trigonal TiSi3C4 [P3m1]
functional: DFT-LDA
formation energy: -0.16 eV atom⁻¹

tetragonal HfSnO4 [P-4m2]
functional: AM05
remark: doubtful: it includes the strain energy of another functional's geometry
formation energy: -2.48 eV atom⁻¹

trigonal LiNbO3, initial structure: R3c
functional: GGA-PBEsol
remark: doubtful: it includes the strain energy of another functional's geometry
energy difference ΔE with respect to the R-3c phase: -32.91 meV/atom

moissanite-6H (SiC), initial structure: P63mc
functional: PBE0
computed bandgap: 3.69 eV
observed: band gap 2.9 eV (6H, 300 K, indirect)

rhombohedral Ba2NdSbO6 [R-3]
functional: CHGNet 0.3.0 (machine-learned potential)
V/N: 16.3 Å³/atom
observed: Ba2NdSbO6 (Fm-3m): volume 15.59 Å³/atom (diffraction)

CdFeSeTe [R3m]
functional: GGA-PBEsol
remark: not the ground state
DOS within ~0.2 eV of EF: 1.158 states/eV per atom
average band velocity magnitude at EF: 1.373 10⁵ m/s
DOS spin polarization near EF: -82.43 %
largest on-site spin moment: 3.223 μB

monoclinic Sc3Y2Al3N8 [Cm], (010)-plane biaxial strain: -0.8%
functional: GGA-PBE
directionally averaged hole effective mass (harmonic mean): 1.436 m₀
energy relative to the unstrained structure: 1.470 meV/atom
average in-plane stress (tensile positive): -2.524 GPa

CdHgZn2S4 [Cm]
functional: Stillinger-Weber (force field)
lowest zone-centre optic mode frequency (negative when imaginary): 74.65 cm⁻¹